Computed values

Q: What does DFT (PBEsol) give for the (001) surface plane of cubic ReSTe [F-43m] (15.1 Å thick film)?
A: The calculated band gap is 0.0 eV.

Q: What does hybrid DFT (HSE06) give for tetragonal ordered CsCdI2.5Br0.5 [I4/mmm]?
A: The calculated band gap is 0.7 eV.

Task: estimate the SCAN result for rhombohedral GeSb2SeTe3 [R3m].
Answer: calculated band gap 0.3 eV

Task: estimate the DFT (PBE) result for A15 Nb3Sn [Pm-3n].
Answer: calculated band gap 0.0 eV
Measurements on it find a band gap of 0 eV (A15, a metal, no gap).

Task: estimate the DFT (PBEsol) result for the (11-20) surface plane of rhombohedral ordered InAs0.4Sb0.6 [R3m] (4.5 Å thick film).
Answer: calculated band gap 1.2 eV
In the lab, bulk InAs0.4Sb0.6 (alloy, F-43m) shows an optical gap of 0.1 eV (298 K, approximate composition of gap minimum; may be raised by Moss-Burstein shift, optical absorption).

Q: What does r²SCAN+rVV10 give for monoclinic ordered W0.75Mo0.25Te2 [Pm]?
A: The calculated band gap is 0.0 eV.

Q: What does GW (G0W0@PBE) give for monoclinic YScIn2N4 [P2/m]?
A: The calculated band gap is 2.8 eV.

Task: estimate the PBE+D3(BJ) result for the (0001) surface of alpha-quartz SiO2 [P3221] (9.1 Å film).
Answer: calculated band gap 3.9 eV
In experiments on bulk SiO2 (quartz, P3121), the band gap is 9.0 eV (approximate).

Q: What does r²SCAN+rVV10 give for the (100) surface of tetragonal WO3 [P4/ncc] (13.1 Å film)?
A: The calculated band gap is 1.4 eV.
In the lab, WO3 (P21/c) shows a band gap of 2.6 eV (n-type).

Task: estimate the HSE06@PBE result for the (110) surface plane of tetragonal SnSe2 (stannic selenide) [I-42d] (10.2 Å thick film).
Answer: calculated band gap 2.0 eV
In experiments on SnSe2 (P-3m1), the band gap is 1.03 eV (n-type).

Task: estimate the DFT (PBEsol) result for the (100) surface plane of orthorhombic PtNiSi2 [Pmn2_1] (7.0 Å thick film).
Answer: calculated band gap 0.0 eV

Q: What does DFT (LDA) give for the (010) surface plane of orthorhombic ordered Sn0.5Si0.5O2 [Cmmm] (13.0 Å thick film)?
A: The calculated band gap is 1.2 eV.

Q: What does DFT (PBE) give for the (110) surface of LaAu [Pm-3m] (5.3 Å film)?
A: The calculated band gap is 0.0 eV.

Q: What does hybrid DFT (HSE06) give for rhombohedral ordered AlTe0.5Se0.5 [R3m]?
A: The calculated band gap is 1.5 eV.

Task: estimate the DFT (PBEsol) result for the (110) surface plane of AuCu I (16.0 Å thick film).
Answer: calculated band gap 0.0 eV

Q: What does r²SCAN+rVV10 give for an ultrathin sheet of monoclinic ZrSe3 (zirconium triselenide) [P2_1/m] (number of layers: 2) (remark: doubtful: so small a gap may close between the k-points)?
A: The calculated band gap is 0.0 eV.
Experiment gives ZrSe3 (P21/m) an optical gap of 1.1 eV (for indirect transitions, at room temperature, from a Tauc plot of absorption, on a single crystal).

Task: estimate the HSE03 result for a sheet of Sn2ZrPtS8.
Answer: calculated band gap 1.7 eV

Task: estimate the PBE+D3 result for a sheet of Sb4Se3Te3 [P-1] (1 layer).
Answer: calculated band gap 0.4 eV
Measurements on bulk Sb2Se1.5Te1.5 (alloy) find an optical gap of 0.09 eV (optical properties).

Q: What does DFT (PBE) give for the (110) surface plane of tetragonal ordered Sc0.5Al0.5N [P4/mmm] (8.5 Å thick film)?
A: The calculated band gap is 1.3 eV.

Q: What does vdW-DF give for Hf2TiS3Se3 [Cm]?
A: The calculated band gap is 0.3 eV.

Q: What does revPBE give for Al3GaSb4 [P-43m]?
A: The calculated band gap is 0.5 eV.

Q: What does DFT (PBEsol) give for hexagonal Be2YN2Br [P-6m2]?
A: The calculated band gap is 0.0 eV.

Q: What does DFT (r2SCAN) give for alpha-stannous selenide?
A: The calculated band gap is 0.8 eV.
When it is measured, the band gap is 0.88 eV (B29).

Task: estimate the DFT (PBE) result for the (10-11) surface plane of trigonal PdCo2Si6 [P-3m1] (12.4 Å thick film).
Answer: calculated band gap 0.0 eV

Task: estimate the HSE06@PBE result for the (010) surface plane of orthorhombic Ge2N2O [Cmc2_1] (5.8 Å thick film).
Answer: calculated band gap 2.8 eV

Q: What does PBE+D3(BJ) give for the (111) surface plane of antifluorite dirubidium selenide (13.8 Å thick film)?
A: The calculated band gap is 1.7 eV.

Task: estimate the hybrid DFT (HSE06) result for monoclinic ordered Ge0.375Si0.625 [Pm].
Answer: calculated band gap 1.2 eV

Task: estimate the PW91 result for the (11-20) surface of delafossite CuRhO2 [R-3m] (7.7 Å film).
Answer: calculated band gap 0.0 eV
Measurements on CuRhO2 (R-3m) find an optical gap of 1.9 eV (roughly, at an unstated temperature, by diffuse reflectance, on a powder).

Task: estimate the PBE0@PBE result for sphalerite (zinc monosulfide).
Answer: calculated band gap 3.9 eV
Experimentally, it has a band gap of 3.68 eV (zincblende, 300 K).

Task: estimate the r²SCAN+rVV10 result for the (11-20) surface plane of rhombohedral ordered CdS0.5Se0.5 [R3m] (8.6 Å thick film).
Answer: calculated band gap 1.9 eV

Task: estimate the HSE06@PBE result for trigonal SnSSe [P3m1].
Answer: calculated band gap 1.2 eV
In the lab, SnSSe (alloy, P-3m1) shows a band gap of 1.59 eV (nanostructure, diffuse reflectance).

Task: estimate the HSEsol result for the (001) surface plane of orthorhombic BaH2 (barium dihydride) [Pnma] (15.5 Å thick film).
Answer: calculated band gap 3.4 eV